Task: estimate the mBJ result for alpha-cristobalite silicon dioxide (+2% equibiaxial strain in (110)).
Answer: calculated lowest direct band-gap energy E_dir 9.033 eV
In experiments on unstrained SiO2 (P42/mnm), the optical gap is 8.75 eV (single crystal, 290 K, optical absorption threshold).

Task: estimate the HSE06 result for ordered Hf0.25Zr0.5Ti0.25O2 (I-42m) (+2% equibiaxial strain in (001)).
Answer: calculated lowest direct band-gap energy E_dir 5.195 eV, E(ε) − E(0) 14.13 meV per atom and direction-averaged in-plane stress σ_ip (positive for tension) 10.07 GPa

Q: What does HSE12s give for silicon(IV) selenide (Ibam) (at the lattice parameters of SiS2)?
A: The calculated lowest direct band-gap energy E_dir is 2.633 eV.

Q: What does HSEsol give for As2 In6 P3 Sb1 (Cm)?
A: The calculated lowest direct band-gap energy E_dir is 0.322 eV.

Task: estimate the DD-r²SCANH result for Ba2SrH3O3Br3 (R3).
Answer: calculated lowest direct band-gap energy E_dir 7.143 eV

Q: What does HSE06 give for BaNb2O6 (Pbam)?
A: The calculated lowest direct band-gap energy E_dir is 4.720 eV.
Experiment gives BaNb2O6 (C2221) a band gap of 3.84 eV (powder, diffuse reflectance).

Task: estimate the HSE03 result for As2 B1 Ga1 (P3m1) (+1.2% equibiaxial strain in (0001)).
Answer: calculated lowest direct band-gap energy E_dir 0.602 eV

Task: estimate the optPBE-vdW result for ordered Cd0.5Zn0.5S (P-4m2) (pressurized to 0.5 GPa).
Answer: calculated lowest direct band-gap energy E_dir 1.334 eV

Task: estimate the DD-RSH-CAM result for AsOF (P-1) (at 2 GPa).
Answer: calculated lowest direct band-gap energy E_dir 6.474 eV

Task: estimate the AK13 result for As1 H1 Na1 Rb1 (P3m1).
Answer: calculated lowest direct band-gap energy E_dir 3.406 eV

Q: What does LDA give for Bi1 Ga1 O6 Sr2 (C2/m) (at the lattice parameters of Sr2AuBiO6)?
A: The calculated lowest direct band-gap energy E_dir is 0.555 eV.

Task: estimate the TASK result for CuAu-ordered GaAlN2 (P-4m2) (at 12 GPa).
Answer: calculated lowest direct band-gap energy E_dir 4.527 eV

Q: What does GW (G0W0 from HSE06) give for Ag2 Cl6 K1 Y1 (R-3)?
A: The calculated lowest direct band-gap energy E_dir is 5.988 eV.

Task: estimate the CAM-B3LYP result for ordered Sc0.5Al0.25Ga0.25N (R3m).
Answer: calculated lowest direct band-gap energy E_dir 6.044 eV

Task: estimate the DD-r²SCANH result for Cl5 H2 In1 (P1) (at the lattice parameters of H2GaCl5).
Answer: calculated lowest direct band-gap energy E_dir 6.800 eV

Q: What does LDA give for Ag2 Cd1 Se4 (I41/a) (pressurized to 6 GPa) (remark: doubtful: the gap is so narrow that the bands may be crossed or inverted)?
A: The calculated lowest direct band-gap energy E_dir is 0.248 eV.

Q: What does evGW0@r²SCAN give for stannite copper cadmium germanium selenide?
A: The calculated lowest direct band-gap energy E_dir is 0.412 eV.
Experimentally, it has a band gap of 1.2 eV (tetragonal stannite, single crystal, 300 K, optical absorption).

Task: estimate the PBE0 result for Cs1 Ge1 I6 Sb1 (P312).
Answer: calculated lowest direct band-gap energy E_dir 3.828 eV

Q: What does GLLB-SC give for HfO2 (Pca21) (at 5 GPa)?
A: The calculated lowest direct band-gap energy E_dir is 7.799 eV.
As measured, HfO2 (phase not stated) at ambient pressure has a smallest direct gap of 5.9 eV.

Q: What does SOGGA give for Bi1 F1 Te1 (P63mc) (+2% (0001) biaxial strain, out-of-plane dimension fixed)?
A: The calculated lowest direct band-gap energy E_dir is 1.320 eV.

Task: estimate the r²SCAN+D3(BJ) result for ScI3 (R-3) (+1.5% biaxial strain in the (0001) plane).
Answer: calculated lowest direct band-gap energy E_dir 2.561 eV

Task: estimate the r²SCANh result for Ac1 O6 Sc1 Te1 (P312) (uniaxially strained by -2% along [0001]).
Answer: calculated lowest direct band-gap energy E_dir 4.622 eV, E(ε) − E(0) 2.136 meV per atom and σ (uniaxial, tension positive) -2.306 GPa

Task: estimate the MGGAC result for ordered Ba0.5Sr0.5Te (P4/mmm) (uniaxially strained by +2% along [001]).
Answer: calculated lowest direct band-gap energy E_dir 2.481 eV

Q: What does HSE06+D3 give for CO2 (R-3m) (at 1.5 GPa) (remark: doubtful: two programs disagree under rVV10)?
A: The calculated lowest direct band-gap energy E_dir is 9.435 eV.

Task: estimate the GW (G0W0 from r²SCAN) result for 15R-zinc(II) sulfide (uniaxially strained by +3.6% along [11-20]).
Answer: calculated lowest direct band-gap energy E_dir 3.449 eV
Experimentally, unstrained ZnS (zincblende, F-43m) has a band gap of 3.8 eV (direct).

Q: What does HSE06 give for SrCaPb2TeS3 (Pm)?
A: The calculated lowest direct band-gap energy E_dir is 2.237 eV.

Task: estimate the PBEsol result for Cd1 Li2 Te4 Th1 (P2/m).
Answer: calculated lowest direct band-gap energy E_dir 0.839 eV

Task: estimate the HSE06 result for Au1 Cd2 In1 Se4 (Cm).
Answer: calculated lowest direct band-gap energy E_dir 0.358 eV

Q: What does GW (G0W0 from r²SCAN) give for B2 Cd1 Ge1 O6 (R-3)?
A: The calculated lowest direct band-gap energy E_dir is 6.398 eV.

Task: estimate the HSE06 result for magnesium dichloride (P42/mnm).
Answer: calculated lowest direct band-gap energy E_dir 6.084 eV
Experimentally, MgCl2 (R-3m) has a band gap of 9.2 eV.

Q: What does PBEsol give for La2 O1 S2 (Ibam)?
A: The calculated lowest direct band-gap energy E_dir is 1.159 eV.

Task: estimate the GW (G0W0 from HSE06) result for ordered In0.5Ga0.25Al0.25P (Cm) (-1.2% equibiaxial strain in (100)).
Answer: calculated lowest direct band-gap energy E_dir 2.222 eV